Calculations on LaMn2Ge2 [I4/mmm] (-3% biaxial strain in the (001) plane) with DFT-LDA yield a N(E) within ~0.2 eV of E_F of 0.618 states/eV per atom, a spin polarisation near the Fermi level of 7.49 %, a largest single-site spin moment (m_max) of 1.740 μ_B, an energy relative to the unstrained structure of 18.09 meV per atom and a mean in-plane normal stress in the tension-positive convention of -5.650 GPa. When unstrained LaMn2Ge2 (I4/mmm) is measured, the ordered moment is 3 μB (for Mn, 2 K, neutron diffraction).
Calculations on Si2N2O [Cmc21] (+2% uniaxial strain along [001], other dimensions held) with PET-OMat-S+D3(BJ) (machine-learned potential) yield an energy relative to the unstrained structure of 4.458 meV per atom and an applied uniaxial stress (σ > 0 for tension) of 6.035 GPa.
Calculations on SnInMn6C2 [P4/mmm] with LDA (VWN) yield a calculated electronic band gap of 0.00 eV.
Calculations on Al2Ga2InSb5 [Cm] with PET-OMAD-S (machine-learned potential) yield a lowest ω_opt(Γ) (< 0 if imaginary) of 40.53 cm⁻¹.
With HSEsol, we obtain for La3TiO6 [P-62m] a largest single-site spin moment (m_max) of 0.675 μ_B.
Calculations on TiInO3 [Pm-3m] with DFT (PBE) yield a lattice parameter along the a axis of 3.919 Å, a ρ of 5.813 g/cm3 and an average nearest-neighbour interatomic distance of 2.122 Å.
With DFT (PBEsol), we obtain for Sn3ZrO6 [P4/mmm] an effective mass of electrons of 0.25 m0.
With PBEsol+D3, we obtain for CdZn3S3Se [Pm] an orientationally averaged effective hole mass (harmonic average) of 0.353 m0.
With DFT (PBE), we obtain for 2H-gold (biaxially strained by -1.6% in the (11-20) plane) a lowest ω_opt(Γ) (< 0 if imaginary) of 39.06 cm⁻¹.
With PBE+U, we obtain for RuNiSr3O6 [R-3c] an E_form of -2.36 eV atom⁻¹.
Calculations on GeSi2O6 [C222] with DFT (PBE) (remark: doubtful) yield an orientationally averaged effective hole mass (harmonic average) of 3.097 m0.
With HSE06 hybrid DFT, we obtain for CdPbSSe [Amm2] a calculated electronic band gap of 0.00 eV.
With MS2, we obtain for NbTaLi2O6 [P4/m] an effective mass of electrons of 0.47 m0.
Calculations on AlCuGd [P6_3/mmc] with PET-OMat-S (machine-learned potential) yield a lowest ω_opt(Γ) (< 0 if imaginary) of 66.08 cm⁻¹.
Calculations on KBiHf2O6 [Pmm2] with r2SCAN meta-GGA yield a d_max from Hf to its first coordination shell of 2.164 Å.
With PBE+U, we obtain for CoVO2F2 [Ama2] a largest single-site spin moment (m_max) of 2.740 μ_B.
Calculations on NbGaC2 [P6_3mc] with PET-OMat-S (machine-learned potential) yield a VRH shear modulus G of 55.02 GPa, a VRH Young's modulus of 146.6 GPa, an elastic constant C11 of 269.0 GPa, an elastic constant C12 of 133.6 GPa, an elastic constant C13 of 106.9 GPa and an elastic constant C33 of 152.8 GPa.
With MACE-MPA-0+D3(BJ) (machine-learned potential), we obtain for Al6Se5S [Cm] a VRH shear modulus G of 21.76 GPa, a VRH Young's modulus of 54.99 GPa and a ν_VRH of 0.263.
Calculations on HfZr2CrF12 [R-3m] (+3.6% biaxial strain in the (0001) plane) with DFT (PBEsol) yield a lattice parameter along the a axis of 6.094 Å, a lattice constant c of 26.83 Å, a ρ of 3.699 g/cm3, an average nearest-neighbour interatomic distance of 2.020 Å, a minimum first-shell distance around Cr of 2.168 Å and a d_max from Cr to its first coordination shell of 2.168 Å.
Calculations on Ir2MoZrSi2 [Pmc2_1] (under an applied pressure of 4 GPa) with DFT (PBE) yield a N(E) within ~0.4 eV of E_F of 0.496 states/eV per atom.
With PET-OMat-S (machine-learned potential), we obtain for L12 Cu3Ag [Pm-3m] (+2% biaxial strain in the (001) plane) a V/N of 13.4 Å³ per atom.
Calculations on TaZrC2 [P4/mmm] with DFT (PBE) yield a V/N of 12.0 Å³ per atom.
Calculations on InCa2 [Pnma] (biaxially strained by +2% in the (001) plane) with r2SCAN meta-GGA yield a N(E) within ~0.4 eV of E_F of 0.711 states/eV per atom, an energy relative to the unstrained structure of 4.310 meV per atom and a mean in-plane normal stress in the tension-positive convention of 1.036 GPa.
With DFT (PBE), we obtain for a two-dimensional (2D) nanosheet of MoSSe (biaxially strained in plane by -1%) (remark: doubtful) an electron affinity of 4.31 eV.